GW (G0W0@PBE) predicts that Tl2SnPbI6 [P4/mmm] (on the lattice of Cs2SnPbI6) has a theoretical band gap of 1.0 eV. DFT (PBE) predicts that a sheet of Se1 Te1 V1 (+1% biaxial strain in its plane) has a largest single-site spin moment (m_max) of 1.083 μ_B, an E_strained − E_unstrained of 1.853 meV per atom and a mean normal membrane stress (tension positive) of 0.895 N/m. EAM (force field) gives Al2 Ti1 W1 [Pmmm, No. 47] a lowest Γ-point phonon frequency excluding acoustic modes (imaginary reported as negative) of -33.31 1/cm. optB88-vdW predicts that Mn1 O2 Zn1 [Pmc2_1, No. 26] (-2% biaxial strain in the (001) plane) (remark: doubtful) has a DOS within ~0.2 eV of E_F of 0.055 states/eV per atom and a spin polarization near E_F of 73.92 %. DFT (PBEsol) gives ordered In0.75Ga0.25N [P3m1, No. 156] (+0.8% uniaxial strain along [0001]) a theoretical band gap of 0.0 eV. DFT (PBE) gives HfZrO4 [Cmmm] (+0.5% biaxial strain in the (001) plane) a maximum first-shell bond length around hafnium of 2.106 angstrom and a strain perpendicular to the (001) plane of -0.307 %. WC gives ordered Hf0.8Zr0.2C [I4/mmm, No. 139] a theoretical band gap of 0.0 eV. DFT (LDA) gives GeSn4C5 [R3m] (remark: doubtful: it includes the strain energy of another functional's geometry) a ΔE_f of 0.9 eV atom⁻¹. SevenNet-0 (machine-learned potential) gives corundum-type In2O3 a mean atomic volume of 13 A^3/atom. Measurements on it find a volume of 12.61 Å³/atom (diffraction). DFT (PBEsol) gives SrBi2Ta2O9 [I4/mmm] (at 2 GPa) a theoretical band gap of 2.1 eV. As measured, SrBi2Ta2O9 (Cmc21) at ambient pressure has a band gap of 3.94 eV (photoconductivity). PBE+D3(BJ) predicts that Mg1 O7 Pb2 Sr2 [P-42_1m, No. 113] (remark: doubtful) has a harmonic average of the effective mass of holes over crystal directions of 1.241 m_0. DFT (PBE) predicts that Pb3Se2Te [Immm] (-0.8% uniaxial strain along [010]) (remark: doubtful) has a conduction-band effective mass of 0.14 m_0. PET-OMat-S (machine-learned potential) gives Ge2 Ni3 Si1 Ti3 [P-62m, No. 189] (remark: without LO-TO splitting) a highest optical phonon frequency at Γ of 365 1/cm. hybrid DFT (HSE06) predicts that Ba2 O6 Sn1 Ti1 [P4/mmm, No. 123] (+1.5% biaxial strain in the (001) plane, other dimensions held) has a theoretical smallest direct gap of 3.703 eV. DFT (PBE) gives O4 Rh1 Sr2 [I4/mmm, No. 139] a net magnetic moment μ of 0.1 μ_B/atom. DFT (r2SCAN) gives Hf1 N3 Ti1 Zr1 [P3m1, No. 156] (+1.2% biaxial strain in the (0001) plane) a strain perpendicular to the (0001) plane of -0.939 %.